NiMn5N5 (space group P4/mmm) | r²SCAN, harmonic | lowest optical phonon at Γ (negative if imaginary) by r2SCAN: 101 cm⁻¹ | highest phonon at Γ without the LO shift by r2SCAN: 625 cm⁻¹ | lowest phonon among the waves that double the cell (negative if imaginary) by r2SCAN: 50 cm⁻¹ | most imaginary phonon (negative, or 0 if there is none) by r2SCAN: 0 cm⁻¹ | top of the phonon spectrum by r2SCAN: 628 cm⁻¹ | mean phonon frequency by r2SCAN: 319 cm⁻¹
Zr2Te (space group Pnma), element: Te | r²SCAN, harmonic | lowest optical phonon at Γ (negative if imaginary) by r2SCAN: 41 cm⁻¹ | highest phonon at Γ without the LO shift by r2SCAN: 230 cm⁻¹ | lowest phonon among the waves that double the cell (negative if imaginary) by r2SCAN: 22 cm⁻¹ | most imaginary phonon (negative, or 0 if there is none) by r2SCAN: 0 cm⁻¹ | top of the phonon spectrum by r2SCAN: 233 cm⁻¹ | mean phonon frequency by r2SCAN: 147 cm⁻¹
monoclinic yttrium tantalum oxide YTa7O19 (space group Pm, No. 6) | r²SCAN, harmonic | lowest optical phonon at Γ (negative if imaginary) by r2SCAN: -53 cm⁻¹ | highest phonon at Γ without the LO shift by r2SCAN: 970 cm⁻¹ | lowest phonon among the waves that double the cell (negative if imaginary) by r2SCAN: -64 cm⁻¹ | most imaginary phonon (negative, or 0 if there is none) by r2SCAN: -64 cm⁻¹ | top of the phonon spectrum by r2SCAN: 1007 cm⁻¹
orthorhombic MgAl2SiN4 (space group Pmn21, No. 31) | r²SCAN, harmonic | lowest optical phonon at Γ (negative if imaginary) by r2SCAN: 230 cm⁻¹ | highest phonon at Γ without the LO shift by r2SCAN: 889 cm⁻¹ | lowest frequency by r2SCAN among the waves that double the primitive cell (negative if imaginary): 161 cm⁻¹ | most imaginary phonon (negative, or 0 if there is none) by r2SCAN: 0 cm⁻¹ | top of the phonon spectrum by r2SCAN: 983 cm⁻¹ | mean phonon frequency by r2SCAN: 532 cm⁻¹
rhombohedral (SF3)(BF4) (space group R3m, No. 160) | r²SCAN+rVV10, harmonic | lowest optical phonon at Γ (negative if imaginary) by r2SCAN: 16 cm⁻¹ | highest phonon at Γ without the LO shift by r2SCAN: 1133 cm⁻¹ | lowest phonon among the waves that double the cell (negative if imaginary) by r2SCAN: 22 cm⁻¹ | most imaginary phonon (negative, or 0 if there is none) by r2SCAN: 0 cm⁻¹ | top of the phonon spectrum by r2SCAN: 1187 cm⁻¹ | mean phonon frequency by r2SCAN: 426 cm⁻¹
TaCoSi (space group Pnma) | r²SCAN, harmonic | lowest optical phonon at Γ (negative if imaginary) by r2SCAN: 116 cm⁻¹ | highest phonon at Γ without the LO shift by r2SCAN: 454 cm⁻¹ | lowest phonon among the waves that double the cell (negative if imaginary) by r2SCAN: 82 cm⁻¹ | most imaginary phonon (negative, or 0 if there is none) by r2SCAN: 0 cm⁻¹ | top of the phonon spectrum by r2SCAN: 462 cm⁻¹ | mean phonon frequency by r2SCAN: 261 cm⁻¹
1T-NbTe2 | r²SCAN+rVV10, harmonic | lowest optical phonon at Γ (negative if imaginary) by r2SCAN: 111 cm⁻¹ | highest phonon at Γ without the LO shift by r2SCAN: 263 cm⁻¹ | lowest phonon among the waves that double the cell (negative if imaginary) by r2SCAN: 24 cm⁻¹ | frequency of the most imaginary phonon by r2SCAN with dispersion forces (negative, or 0 if there is none): -78 cm⁻¹ | top of the phonon spectrum by r2SCAN: 263 cm⁻¹ [expt.: NbTe2 (monoclinic distorted 1T, C2/m): highest zone-centre phonon 254.1 cm⁻¹ (Raman spectroscopy)]
C14 Laves phase YTc2 | r²SCAN, harmonic | lowest optical phonon at Γ (negative if imaginary) by r2SCAN: 37 cm⁻¹ | highest phonon at Γ without the LO shift by r2SCAN: 251 cm⁻¹ | lowest phonon among the waves that double the cell (negative if imaginary) by r2SCAN: -72 cm⁻¹ | most imaginary phonon (negative, or 0 if there is none) by r2SCAN: -72 cm⁻¹ | top of the phonon spectrum by r2SCAN: 251 cm⁻¹
orthorhombic Sc2Ir2GeSi (space group Pmc21, No. 26), element: Ge | r²SCAN, harmonic | lowest optical phonon at Γ (negative if imaginary) by r2SCAN: 92 cm⁻¹ | highest phonon at Γ without the LO shift by r2SCAN: 403 cm⁻¹ | lowest phonon among the waves that double the cell (negative if imaginary) by r2SCAN: 62 cm⁻¹ | most imaginary phonon (negative, or 0 if there is none) by r2SCAN: 0 cm⁻¹ | top of the phonon spectrum by r2SCAN: 426 cm⁻¹ | mean phonon frequency by r2SCAN: 204 cm⁻¹
hexagonal Hf2TeSe (space group P-6m2, No. 187), element: Te | r²SCAN+rVV10, harmonic | lowest optical phonon at Γ (negative if imaginary) by r2SCAN: 121 cm⁻¹ | highest phonon at Γ without the LO shift by r2SCAN: 204 cm⁻¹ | lowest phonon among the waves that double the cell (negative if imaginary) by r2SCAN: 69 cm⁻¹ | most imaginary phonon (negative, or 0 if there is none) by r2SCAN: 0 cm⁻¹ | top of the phonon spectrum by r2SCAN: 223 cm⁻¹ | mean phonon frequency by r2SCAN: 149 cm⁻¹
tetragonal magnesium aluminum oxide Mg5Al16O3 (space group I4/mmm, No. 139) | r²SCAN, harmonic | lowest optical phonon at Γ (negative if imaginary) by r2SCAN: -56 cm⁻¹ | highest phonon at Γ without the LO shift by r2SCAN: 547 cm⁻¹ | lowest phonon among the waves that double the cell (negative if imaginary) by r2SCAN: -56 cm⁻¹ | most imaginary phonon (negative, or 0 if there is none) by r2SCAN: -56 cm⁻¹ | top of the phonon spectrum by r2SCAN: 642 cm⁻¹
cubic ScB12 | r²SCAN, harmonic | lowest optical phonon at Γ (negative if imaginary) by r2SCAN: -52 cm⁻¹ | highest phonon at Γ without the LO shift by r2SCAN: 1109 cm⁻¹ | lowest phonon among the waves that double the cell (negative if imaginary) by r2SCAN: 108 cm⁻¹ | top of the phonon spectrum by r2SCAN: 1109 cm⁻¹